crystal  symmetry  case  functional  remark  result  experiment
Bi6O8S  R-3  -  r2SCAN  -  magnetic moment 0.0 μB/atom  -
LiCu₃TiTe₄  P4̄3m, #215  -  HSE06  -  calculated least direct gap 2.09 eV; calculated band gap with spin-orbit coupling 1.63 eV  band gap = 1.34 eV (powder, diffuse reflectance)
Cu₂MgSiSeS₃  Pmn2₁, #31  -  r2SCAN  no self-trapped carrier was found  hole self-trapping energy 0.00 eV  -
ScHfRh₂  Fm3̄m, #225  neutral V_Hf defect, Hf-rich  r2SCAN  -  formation energy 1.8 eV  -